Simulation summary

PW91 run on Ga₂AlAs₃ (#119) finished: mh* (harmonic average over directions) = 0.104 m₀, Voigt–Reuss–Hill shear modulus = 40.72 GPa, modulus of elasticity (Hill average) = 100.7 GPa, polycrystalline Poisson's ratio ν (Hill average) = 0.236, Vickers hardness HV from an empirical formula = 6.148 GPa
DFT (PBEsol) run on BaSnO₂S (#123), at 3 GPa finished: lattice parameter a = 4.204 angstrom, lattice parameter c = 4.904 angstrom, density = 6.133 g cm⁻³, mean nearest-neighbor separation = 2.346 angstrom, shortest Sn–X distance (X in the first shell) = 2.102 angstrom, distance from Sn to its farthest first-shell neighbor = 2.102 angstrom
MACE-MPA-0 (machine-learned potential) run on HgZn₃S₂Se₂ (#8), uniaxially strained by -1.5% along [100] finished: total energy per atom referenced to zero strain = 1.254 meV atom⁻¹, uniaxial stress (+ tensile, − compressive) = -1.131 GPa
DFT (PBEsol) run on chalcopyrite AgGaS2 (I-42d), started as Cc finished: density = 4.795 g cm⁻³, mean nearest-neighbor separation = 2.341 angstrom, lattice parameter a = 5.650 angstrom, lattice parameter c = 10.49 angstrom, closest interatomic contact involving silver = 2.500 angstrom; vs experimental value: density 4.72 g/cm³ (chalcopyrite, X-ray), a = 5.757 Å
DFT (PBEsol) run on TaGe (#225), in the HfGe lattice (remark: doubtful) finished: average Fermi velocity = 5.609 10⁵ m/s
DFT (PBEsol) run on CdZnO₂ (#26), ordered, space group P1, 67% unlike pairs finished: energy relative to the Cm ordering with 58% unlike pairs = -16.78 meV atom⁻¹
DFT (PBEsol) run on B7N6P (I-4m2) finished: ΔHf = -1.01 eV atom⁻¹
r2SCAN meta-GGA run on HfTiV₂O₈ (#21) (remark: doubtful: it includes the strain energy of another functional's geometry) finished: ΔHf = -3.01 eV atom⁻¹
PBE+D3(BJ) run on Hf₅S₂Se₈ (#164), ordered, space group P3̄m1, 20% unlike pairs finished: E − E(P3m1 ordering) = 0.073 meV atom⁻¹
WC run on Al₃Sb₂As (#156) finished: electron effective mass m* = 0.09 m₀
DFT (PBEsol) run on Fe₄Co (#166), (0001) in-plane biaxial strain of -3.6%, no out-of-plane cell relaxation (remark: doubtful) finished: density of states N(E) averaged over approximately EF ± 0.2 eV = 1.477 states/eV per atom, total energy per atom referenced to zero strain = 72.01 meV atom⁻¹, average in-plane normal stress (+ tensile, − compressive) = -35.72 GPa
DFT (PBE) run on HfSi5N8 (Pm) finished: computed minimum vertical band gap = 3.042 eV
DFT (PBEsol) run on Sn₂GeSi₃N₈ (#6), (001) in-plane biaxial strain of -3% finished: lattice parameter a = 7.790 angstrom, b-axis length = 2.994 angstrom, lattice parameter c = 8.173 angstrom, density = 4.948 g cm⁻³, mean nearest-neighbor separation = 1.781 angstrom, shortest Ge–X distance (X in the first shell) = 1.809 angstrom
DFT-LDA run on MoSb (P63/mmc) finished: density of states N(E) averaged over approximately EF ± 0.2 eV = 0.613 states/eV per atom
PET-OMat-S (machine-learned potential) run on YScGaN₃ (#8) (remark: without LO-TO splitting) finished: top zone-centre optical mode = 632 cm-1
DFT (PBEsol) run on ScNbN₂Br₂ (#187) finished: density of states N(E) averaged over approximately EF ± 0.2 eV = 0.727 states/eV per atom
DFT (PBEsol) run on Bi₂InGaO₆ (#187) (remark: without LO-TO splitting) finished: top zone-centre optical mode = 664 cm-1
LAK run on Ti4WC5 (R-3m) (remark: doubtful: it includes the strain energy of another functional's geometry) finished: ΔHf = -0.77 eV atom⁻¹
HSE06 hybrid DFT run on W₂MoSi₆ (#21), (001) in-plane biaxial strain of +2% finished: computed minimum vertical band gap = 0.757 eV
DFT (PBE) run on Co₂Pd (#164), (0001) in-plane biaxial strain of -3%, no out-of-plane cell relaxation finished: density of states N(E) averaged over approximately EF ± 0.2 eV = 0.755 states/eV per atom, average Fermi velocity = 4.195 10⁵ m/s, spin polarization near the Fermi level = -53.76 %, largest local spin magnetic moment μ_spin = 1.750 μB
r2SCAN meta-GGA run on HfZrTi₂O₈ (#21) finished: mean atomic volume = 12.8 Å^3/atom
LAK run on NiAg₃ (#221) (remark: doubtful: it includes the strain energy of another functional's geometry) finished: ΔHf = 0.28 eV atom⁻¹
DFT (PBE) run on Eu₂OTe (#166), uniaxially strained by +0.8% along [112̄0] finished: mean atomic volume = 24.1 Å^3/atom
PBE+U run on Li2NiO2F (C2/m) finished: net magnetization = 0.17 μ_B/atom
r2SCAN+rVV10 run on H₄FeMnO₄ (#10) (remark: not the ground state) finished: net magnetization = 0.90 μ_B/atom
RPBE+D3 run on Cu₂TeSe (#187) finished: mean atomic volume = 18.8 Å^3/atom
PET-OMAD-S (machine-learned potential) run on In4GaBSb6 (Cm) (remark: without LO-TO splitting) finished: top zone-centre optical mode = 477 cm-1
DFT (PBE) run on In₄PAs₂Sb (#6) finished: density = 5.202 g cm⁻³, mean nearest-neighbor separation = 2.662 angstrom
DFT (PBEsol) run on zinc-blende silver bromide finished: mean atomic volume = 29.0 Å^3/atom; vs experimental value: AgBr (Fm-3m): volume 24.04 Å³/atom (diffraction)
rVV10 run on PbZrO₃ (lead zirconate) (#99), (100) in-plane biaxial strain of +3.6% finished: computed minimum vertical band gap = 2.612 eV
DFT (PBE) run on Hf3Al3C5 (P63/mmc) finished: ΔHf = -0.65 eV atom⁻¹
PBE+U run on CsK2Co2F9 (P63/mmc) finished: net magnetization = 0.57 μ_B/atom